crystal & symmetry & case & functional & remark & result & measured \\
\hline
IrNiCu & I4mm & - & r2SCAN & - & density of states within about 0.2 eV of the Fermi energy 1.232 states/eV per atom; mean Fermi velocity ⟨vF⟩ 2.705 10⁵ m/s & - \\
ScGaAlN3 & I4mm & at a pressure of 8 GPa & DD-RSH-CAM & - & computed smallest direct gap 2.137 eV & - \\
In3GaAlSb5 & R3m & [0001], [1-100] shear strain component = +1.5% & HSE12s+SOC & doubtful: the gap is so narrow that the bands may be crossed or inverted & computed smallest direct gap 0.129 eV & - \\
BeS (beryllium sulphide) & P-3m1 & (0001) in-plane biaxial strain of -3% & HSE06+BSE & - & ground-state direct-exciton binding energy 0.559 eV; n(589 nm) with excitonic effects 2.349 & - \\
Mg2AlIn3O8 & R-3m & constrained to the Mg2AlGa3O8 lattice & r2SCAN+D3(BJ) & - & computed electronic band gap 3.80 eV & - \\
ordered Hf0.25Zr0.75O2 & I-42m & - & r2SCAN & - & incompressibility 194 GPa & - \\
RbNaSe & P4/nmm & - & r2SCAN+D4 & - & direction-averaged hole mass mh (harmonic mean) 1.238 m0 & - \\
α-tin(II) sulfide & Pnma & - & PBEsol & doubtful: it relaxed to a cell whose proportions differ from the given one's by over 8% & average volume per atom 23.3 Å³ per atom & volume = 24.31 Å³/atom (diffraction) \\
WGe3O8 & Immm & - & LDA & doubtful: it includes the strain energy of another functional's geometry & excess enthalpy over a mechanical mixture of P42/mnm GeO2 and P42/mnm WO2 77.70 meV atom⁻¹ & - \\
GaAl2BN4 & I-4 & - & PET-OMat-S (machine-learned potential) & - & wavenumber of the lowest-lying optical phonon at the Brillouin zone centre (negative if imaginary) 273.9 1/cm; lattice thermal conductivity (κxx + κyy + κzz)/3 at 300 K 56.49 W/mK; phonon thermal conductivity κph in the plane normal to c at 300 K 60.59 W/mK; lattice thermal conductivity κL along c at 300 K 48.30 W/mK; mean κ_lat of the monoisotopic crystal at T = 300 K 59.68 W/mK & - \\
HfZr2Zn3 & P4/mmm & - & r2SCAN & - & density of states within about 0.2 eV of the Fermi energy 0.220 states/eV per atom; ωp ∥ c 1.804 eV; ⟨ρλ⟩ (orientational average) 52.25 10⁻¹⁶ Ω m²; basal-plane resistivity scaling figure of merit (ρ0λ) 49.44 10⁻¹⁶ Ω m²; ρλ figure of merit for c-axis transport 58.95 10⁻¹⁶ Ω m² & - \\
Au4Zn & I4/mmm & - & r2SCAN & - & average volume per atom 16.8 Å³ per atom & - \\
Ba9Te2Se & C2/m & - & HSE06 & - & average volume per atom 57.4 Å³ per atom & - \\
ZnHg3SSeTe2 & Cm & - & HSE06 & - & formation energy per atom -0.37 eV per atom & - \\
VMoIrAu & Pmmm & - & PET-OMat-S (machine-learned potential) & - & wavenumber of the lowest-lying optical phonon at the Brillouin zone centre (negative if imaginary) 67.70 1/cm & - \\
AgGeSeS2 & C2/m & - & optB88-vdW & - & density of states within about 0.2 eV of the Fermi energy 0.593 states/eV per atom & - \\